First-principles data

Cs4PdBr2 [I-42d] / r2SCAN+rVV10 / total magnetic moment per atom: 0.0 Bohr magnetons per atom
Cs2TlNiO4 [Cmc21] / r2SCAN+U / E_form: -1.1 eV per atom
SCl8 [P1] / rev-vdW-DF2 / V/N: 28 A^3/atom
AlAcF6 [R-3m] / HSE06 hybrid DFT / computed smallest direct gap: 9.95 eV
GeBrCl [Cmc21] / rev-vdW-DF2 / V/N: 28 A^3/atom
Co6IrPt [Fm-3m] / r2SCAN meta-GGA / ρ: 12.68 g cm⁻³ / decomposition energy (negative if stable): 25 meV atom⁻¹ / atomization energy per atom: 5.18 eV per atom / DOS at the Fermi level: 0.68 per eV per atom
BeSiO2(SO4) [P212121] / r2SCAN meta-GGA / V/N: 13 A^3/atom
ScBC [P63/mmc] / DFT (PBE) / V/N: 9 A^3/atom
KFePdF6 [F-43m] / r2SCAN+U / ρ: 3.85 g cm⁻³ / decomposition energy (negative if stable): 13 meV atom⁻¹
strontium yttrium niobate (Sr2YNbO6) [Fm-3m] / r2SCAN meta-GGA / ρ: 5.18 g cm⁻³ / decomposition energy (negative if stable): 69 meV atom⁻¹ / atomization energy per atom: 6.44 eV per atom
ThCoAl2P [I4mm] / r2SCAN meta-GGA / E_form: -0.8 eV per atom
spinel CdCr2S4 [Fd-3m] / DFT (PBE) / maximum on-site magnetic moment: 2.72 Bohr magnetons / magnetization: 0.51 T / energy advantage of parallel spin alignment over the best alternative arrangement: 10 meV per magnetic atom [measured: ordered moment 3 μB (normal cubic spinel, single crystal, for Cr, 2 K, SQUID magnetometry), saturation moment per atom 0.8571 μB]
Cr5Ge3 [I4/mcm] / r2SCAN meta-GGA / V/N: 15 A^3/atom
Lu4Cu6S9 [C2/m] / DFT (PBE) / E_form: -1.1 eV per atom
HfW3O8 [P3m1] / r2SCAN meta-GGA / V/N: 12 A^3/atom
Rb2NiMnCl6 [P4/mmm], transition: Néel / PBE force theorem, mean field / T_N (MFA, magnetic force theorem): 701 K